Computed values

compound, symmetry, functional, atomic volume [A^3/atom], measured
hafnium tungstate (HfW₂O₈), "C2/c, monoclinic", r²SCAN+rVV10, 12.5, -
Mg-Zr compound Mg₄Zr₃, "R3̄m, rhombohedral", r²SCAN, 23.1, -
Pr-Y-Co compound PrYCo₄, "F4̄3m, cubic", r²SCAN, 16.0, -
Mg3Al2N4, C2/c, r²SCAN, 10.8, -
Nb2Co3Ga2, R3m, PBEsol, 13.7, -
MgW3O9, P-3m1, r²SCAN, 12.9, -
NiV₂Te₂O₁₀, "P1̄, triclinic", r²SCAN, 11.9, "volume = 11.92 Å³/atom (293 K, diffraction)"
Sc3Mg2Zr, P4/mmm, r²SCAN+rVV10, 23.5, -
SrPtAs, P63/mmc, r²SCAN+rVV10, 23.3, -
Li2FeSiO4, Pmn21, r²SCAN+U, 10.3, volume = 10.44 Å³/atom (diffraction)
strontium tin selenide (SrSn₃Se₄), "Pm3̄m, cubic", r²SCAN, 28.2, -
Mg-Hg compound Mg₂Hg, "Pnma, orthorhombic", r²SCAN, 20.8, volume = 21.05 Å³/atom (diffraction)
Mo13O33, C2, HSE06, 13.0, -
ordered PbZr₀.₇₅Ti₀.₂₅O₃, "Pm, monoclinic", HSE06, 14.1, -
Ca-Au-Bi compound Ca₂Au₁₀Bi₃, "R3m, rhombohedral", r²SCAN+rVV10, 21.0, -
Y-Zr-Ga compound YZrGa₃, "Immm, orthorhombic", r²SCAN, 20.0, -
dysprosium zirconium sulfide (Dy₂ZrS₅), "Pnma, orthorhombic", r²SCAN+rVV10, 20.0, -
VMo2Re, Immm, r²SCAN, 14.7, -
praseodymium gallium telluride (Pr₃GaTe₂), "C2/m, monoclinic", r²SCAN+rVV10, 31.6, -
BaGaIO₆, "P312, trigonal", HSE06, 14.9, -
SrBiFeTiO₆, "R3, rhombohedral", r²SCAN+U, 12.4, -
stannite copper cadmium germanium selenide, "I4̄2m, tetragonal", r²SCAN+rVV10, 22.8, -
Bi2MnSe4, C2/m, r²SCAN+rVV10, 26.4, -
Li₂C₆N₉H₂Cl, "P1, triclinic", r²SCAN+rVV10, 10.5, -